Computed values

Within r2SCAN+rVV10, monoclinic LiCuIn2Te4 (Pc) is found to have a bulk modulus B of 37 GPa.
Within r2SCAN, rhombohedral Sc3N (R3m) is found to have a bulk modulus B of 89 GPa.
BiSbSe3 (P21/m) was studied in r2SCAN+rVV10, where its bulk modulus B equals 28 GPa.
cubic SiN2 (Pa-3) was studied in r2SCAN, where its bulk modulus B equals 357 GPa. In the lab, it shows a bulk modulus of 354 GPa.
monoclinic K2Ba3Fe8Co2As10 (C2/m) was studied in r2SCAN, where its bulk modulus B equals 50 GPa.
Within r2SCAN+U, triclinic Mn2FeWO6 (P1) is found to have a bulk modulus B of 146 GPa.
Li2Ba2O3 (I4/mmm) was studied in r2SCAN, where its bulk modulus B equals 40 GPa.
hexagonal NbWS4 (P-6m2) was studied in r2SCAN, where its bulk modulus B equals 43 GPa.
Within r2SCAN, hexagonal Mn3SiB (P-6m2) is found to have a bulk modulus B of 149 GPa.
rhombohedral NaHF2 (R-3m) was studied in r2SCAN, where its bulk modulus B equals 38 GPa.
Within r2SCAN+rVV10, cubic K2ReCl6 is found to have a bulk modulus B of 21 GPa. As measured, it has a bulk modulus of 16.1 GPa.
Within r2SCAN+U, LiCuO2 (R-3m) is found to have a bulk modulus B of 135 GPa.
orthorhombic YMnB2 (Pnma) was studied in PBEsol, where its bulk modulus B equals 184 GPa.
hexagonal ThN (P-6m2) was studied in r2SCAN, where its bulk modulus B equals 154 GPa. In experiments on ThN (Fm-3m), the bulk modulus is 175 GPa (298 K).
monoclinic Fe3Al8 (C2/c) was studied in r2SCAN, where its bulk modulus B equals 114 GPa.
tetragonal LiMnAs (P4/nmm) was studied in r2SCAN+rVV10, where its bulk modulus B equals 45 GPa.
monoclinic Li5MgNi2ScIrO10 (C2) was studied in r2SCAN, where its bulk modulus B equals 124 GPa.
monoclinic Mg3ZrB6O14 (Cm) was studied in r2SCAN, where its bulk modulus B equals 210 GPa.
Within r2SCAN, orthorhombic TiTaMn6 (Pmm2) is found to have a bulk modulus B of 96 GPa.
triclinic CdBr2Cl3 (P1) was studied in r2SCAN+rVV10, where its bulk modulus B equals 16 GPa.
Within r2SCAN, trigonal Ba2La3Ti2Nb2O15 (P-3c1) is found to have a bulk modulus B of 135 GPa.
Within r2SCAN, tetragonal Cd3Cr8GeS16 (P-4m2) is found to have a bulk modulus B of 85 GPa.
CoAlCr2N4 (R-3m) was studied in r2SCAN, where its bulk modulus B equals 286 GPa.
tetragonal Li2AgSiO4 (P4_2/m) was studied in r2SCAN, where its bulk modulus B equals 91 GPa.